Calculated properties

Calculations on LiAg₃Cl₄ (lithium silver chloride) (Pm3̄m) with r2SCAN+D3(BJ) yield a volume of 20.2 Å³ per atom.
In experiments on ZrGa3 (I4/mmm), the volume is 17.21 Å³/atom (diffraction). Calculations on ZrGa₃ intermetallic (I4/mmm) with GGA-PBEsol yield a volume of 16.8 Å³ per atom.
Calculations on In₃BP₄ (P4̄3m) with GGA-PBE yield a volume of 21.9 Å³ per atom.
Experiment gives unstrained AlAs (F-43m) a volume of 22.67 Å³/atom (diffraction). Calculations on aluminum arsenide ([111] axis strained uniaxially by +2.25%) with LAK yield a volume of 23.9 Å³ per atom.
Calculations on wurtzite magnesium selenide (P6₃mc) ((0001) biaxial strain, ε = -2%) with PET-OMat-S+D3(BJ) (machine-learned potential) yield a volume of 25.3 Å³ per atom.
With CHGNet 0.3.0 (machine-learned potential), we obtain for ordered Sc₀.₅Al₀.₅N (P4/mmm) ([110] axis strained uniaxially by -0.5%) a volume of 10.1 Å³ per atom.
Experimentally, unstrained CuAlO2 (R-3m) has a volume of 10.04 Å³/atom (diffraction). Calculations on delafossite copper(I) aluminate (R3̄m) ((0001) biaxial strain, ε = -1%) with rigid-ion Morse (force field) yield a volume of 9.7 Å³ per atom.
Experimentally, WC (P-6m2) has a volume of 10.38 Å³/atom (diffraction). With RPBE, we obtain for hexagonal tungsten carbide a volume of 10.7 Å³ per atom.
Experiment gives MgS (Fm-3m) a volume of 17.61 Å³/atom (diffraction). Calculations on rock-salt magnesium sulphide (Fm3̄m) with DFT-LDA yield a volume of 17.3 Å³ per atom.
Calculations on TiRu₂Al intermetallic (P4/mmm) with GGA-PBEsol yield a volume of 13.6 Å³ per atom.
Measurements on Na (Im-3m) find a volume of 37.98 Å³/atom (78 K, diffraction). With GGA-PBEsol, we obtain for bcc sodium (relaxed from bcc) (remark: doubtful) a volume of 35.5 Å³ per atom.
With GGA-PBE, we obtain for Ge3Si (P-4m2) a volume of 23.0 Å³ per atom.
Calculations on YGaN₂ (yttrium gallium nitride) (P4̄m2) with GGA-PBEsol yield a volume of 14.4 Å³ per atom.
Calculations on ordered Hf₀.₇₅Zr₀.₂₅N (P4/mmm) with PET-OMAD-S (machine-learned potential) yield a volume of 11.5 Å³ per atom.
As measured, ZrN (Fm-3m) has a volume of 11.99 Å³/atom (diffraction). Calculations on rock-salt zirconium mononitride (Fm3̄m) with rev-vdW-DF2 yield a volume of 12.0 Å³ per atom.
Calculations on MoAl2 (P4/mmm) with r2SCAN meta-GGA yield a volume of 19.0 Å³ per atom.
Calculations on MoRu3 (P-6m2) with GGA-PBEsol yield a volume of 13.8 Å³ per atom.
When YAg (Pm-3m) is measured, the volume is 23.52 Å³/atom (diffraction). Calculations on YAg (Pm-3m) with GGA-PBEsol yield a volume of 23.0 Å³ per atom.
With SevenNet-0 (machine-learned potential), we obtain for CsO₃Br (R3m) a volume of 21.7 Å³ per atom.
With MACE-MPA-0 (machine-learned potential), we obtain for Al2PAs (R-3m) a volume of 17.2 Å³ per atom.
Experiment gives unstrained MgAl2O4 (Fd-3m) a volume of 9.45 Å³/atom (diffraction). Calculations on MgAl2O4 spinel (Fd-3m) (-1% uniaxial strain along [001]) with GGA-PBEsol yield a volume of 9.5 Å³ per atom.
Calculations on ordered BeSe₀.₇₅S₀.₂₅ (P4̄3m) with GGA-PBEsol yield a volume of 16.2 Å³ per atom.
In experiments on CsAu (Pm-3m), the volume is 38.71 Å³/atom (diffraction). Calculations on cesium auride (Pm3̄m) with RPBE+D3 yield a volume of 46.4 Å³ per atom.
Experimentally, unstrained Pt2Si (I4/mmm) has a volume of 15.49 Å³/atom (diffraction). Calculations on tetragonal diplatinum silicide ((001) biaxial strain, ε = +1.5%) with r2SCAN meta-GGA yield a volume of 15.6 Å³ per atom.